With DFT-PBEsol, we obtain for F on Si's site in diamond cubic Si in Fd-3m (charge +1, F relaxed off the site) (remark: from a small supercell, whose images affect the defect strongly; rough, as an atom is too loosely held to be harmonic) a minimum principal value of the onsite force-constant tensor Φ_ii of the fluorine atom of 1.1 eV/Å², a middle eigenvalue of the on-site force-constant matrix of F of 1.1 eV/Å² and an on-site force constant of F along the stiffest direction of 17.9 eV/Å².
Calculations on carbon at an interstitial site in wurtzite aluminum nitride in P6_3mc (charge +2, no free-carrier scattering, 1e20 defects/cm³, averaged over directions) with PBEsol (partly with r2SCAN force constants) + T-matrix and Boltzmann transport (remark: the same calculation in r2SCAN missed its lab check on dopants that give free carriers; the defect's scattering is probably a little low; from a small supercell, whose images affect the defect strongly) yield a suppression of the phonon thermal conductivity at 300 K of 63 % and an added lattice thermal resistivity Δ(1/κ_L) at 300 K of 5.5 m K/kW.
With scalar-relativistic r2SCAN, we obtain for an isolated pair of neutral Cu and Y atoms (lowest electronic state found) a HOMO eigenvalue at an interatomic distance of 0.6 Å of -3.25 eV, a HOMO eigenvalue at an interatomic distance of 0.7 Å of -3.55 eV, a HOMO eigenvalue at an interatomic distance of 0.8 Å of -3.51 eV, a HOMO eigenvalue at an interatomic distance of 0.9 Å of -3.57 eV, a HOMO eigenvalue at an interatomic distance of 1 Å of -3.64 eV and a HOMO eigenvalue at an interatomic distance of 1.1 Å of -3.69 eV.
Calculations on the aqueous-phase hydrolysis of the Si-Ge linkage by water in the SiH(GeH3)(SiH3)-GeH3 cluster representing SiGe (3 further explicit waters, in pure water, associative path) with LC-ωPBE-D3(BJ)/SMD//B3LYP-D4 (remark: this method missed its lab check; the change with temperature is unreliable; rough, as its top isn't a saddle; ωB97M-V's barriers for Ge and SiGe are far above those from measured etch rates) yield a base-10 logarithm of the per-bond Eyring rate (s⁻¹) in neat water at 80 °C of -8.7 and a base-10 logarithm of the per-bond Eyring rate (s⁻¹) in neat water at 160 °C of -6.1.
Calculations on AbA/CaC/AcA/CbC-stacked 4-layer WS2 (sites lettered from the bottom, anions in capitals) with DFT (LDA) (remark: not checked against measurements) yield a valence band maximum with respect to the top-surface vacuum level of -5.372 eV and a conduction band minimum relative to the top vacuum level of -4.376 eV.
With PBEsol on rescaled r2SCAN geometries, we obtain for IrAl in Pm-3m an E_form of -0.94 eV atom⁻¹. Measurements on it find a formation enthalpy of -185.5 kJ/mol (powder, direct synthesis calorimetry).
Calculations on a surface Hf atom (bonded to 6 O, and to N of the adsorbate; 1.5 Å below the adsorbate-free surface's top heavy atom) beside the adsorbed product of the step O-H* + O-Hf(NEt2)3* → (O)2Hf(NEt2)2* + HNEt2 (earlier: Hf(NEt2)4 binds at O-H and loses NEt2 as HNEt2) on hydroxylated monoclinic HfO2(-111), with 2.3 terminal OH and 2.3 bridging OH per nm² (coverage 0.76 per nm²) with r2SCAN ΔSCF on r2SCAN+rVV10 geometries (remark: its lab check passed, but had no case like this; the product may have lower forms; less sure for a transition metal in a compound) yield an E_B(Hf 4f7/2) − E_B(substrate Hf 4f7/2) of -0.17 eV, an initial-state contribution to the substrate-referenced hafnium 4f7/2 binding-energy shift of -0.15 eV and a Hf 4f7/2 final-state shift vs. the substrate line of -0.02 eV.
With PBEsol ΔSCF on r2SCAN geometries, we obtain for hydrogen at an interstitial site in rutile stannic oxide (charge +1, atom: O with 1 H at 0.99 Å and 3 Sn at 2.19 to 2.21 Å, 1.0 Å from the defect) (remark: such values missed their lab check) a ΔBE(O 1s) vs. defect-free bulk of 2.39 eV.